Simulation summary

Hf3Zr3AlPb [R-3] by SevenNet-l3i5 (machine-learned potential) => bulk modulus K 101 GPa
Mg4SSeTe2 [Aem2, No. 39] by PET-OMAD-S (machine-learned potential) => bulk modulus K 42 GPa
AuCuSnIn [P3m1, No. 156] by PET-MAD-S 1.6 (machine-learned potential) => bulk modulus K 80 GPa
MgSn3 [Cmmm, No. 65] by SevenNet-0 (machine-learned potential) => bulk modulus K 41 GPa
CdZnGa4O8 [F-43m, No. 216] by GFN1-xTB (tight binding) => bulk modulus K 87 GPa
Ba2TiO4 [I4/mmm, No. 139], on the lattice of Sr2TiO4 by MACE-MPA-0 (machine-learned potential) => bulk modulus K 187 GPa
Ba2LaNbO6 [Fm-3m, No. 225], on the lattice of Ba2LuNbO6 by PBE => bulk modulus K 196 GPa
SnSiO4 [I-4, No. 82] by PBE => bulk modulus K 21 GPa
CsRbSnCl6 [F-43m, No. 216] by PBE => bulk modulus K 9 GPa
CoCu [Imma] by PET-OMat-S (machine-learned potential) => bulk modulus K 170 GPa
CoPdGe [P4/nmm, No. 129] by SevenNet-0 (machine-learned potential) => bulk modulus K 163 GPa
BaGaAlTe4 [I222, No. 23] by MACE-MPA-0 (machine-learned potential) => bulk modulus K 20 GPa
SnSi2CGe2 [P3m1, No. 156] by PBE => bulk modulus K 66 GPa
GaInN2 [R-3m, No. 166] by PET-MAD-S 1.6 (machine-learned potential) => bulk modulus K 213 GPa
Co5Mo3 [R32, No. 155] by PET-OMat-S (machine-learned potential) => bulk modulus K 216 GPa
L12 YIn3 by PBEsol => bulk modulus K 64 GPa
Ga6Al2TeSe7 [P3m1, No. 156] by SevenNet-l3i5+D3(BJ) (machine-learned potential) => bulk modulus K 27 GPa
Pb2ZrSnO6 [P4/mmm, No. 123] by PBE => bulk modulus K 152 GPa
B1 BaSe by r2SCAN => bulk modulus K 39 GPa; vs experiment: bulk modulus 39.6 GPa (298 K, isothermal)
K3SI [R3, No. 146] by PET-MAD-S 1.6 (machine-learned potential) => bulk modulus K 13 GPa
Ti2NCl [P-6m2, No. 187] by PET-OMAD-S (machine-learned potential) => bulk modulus K 141 GPa
AlOI [Pmmn, No. 59] by optB88-vdW => bulk modulus K 47 GPa
SnSi5C2Ge4 [Pm, No. 6] by PET-OMAD-S (machine-learned potential) => bulk modulus K 75 GPa
CdMg7 [P-6m2, No. 187] by r2SCAN => bulk modulus K 42 GPa
alpha-Ta by r2SCAN => bulk modulus K 204 GPa; vs experiment: bulk modulus 190 GPa (adiabatic)
Cd4SSeTe2 [P2/m, No. 10] by PET-MAD-S 1.6 (machine-learned potential) => bulk modulus K 59 GPa
HfGeSi4N8 [F-43m, No. 216] by PBEsol => bulk modulus K 264 GPa
zinc-blende InP by rSCAN => bulk modulus K 69 GPa; vs experiment: bulk modulus 71 GPa (from measured elastic constants)
Ga3AlN2P2 [P3m1] by PBEsol => bulk modulus K 115 GPa
modderite (CoAs) by SevenNet-l3i5 (machine-learned potential) => bulk modulus K 155 GPa; vs experiment: bulk modulus 123 GPa (MnP-type orthorhombic, high-pressure diffraction)
beta′-AgZn by PBE => bulk modulus K 91 GPa
GdScIr4 [F-43m] by PET-OMat-S (machine-learned potential) => bulk modulus K 200 GPa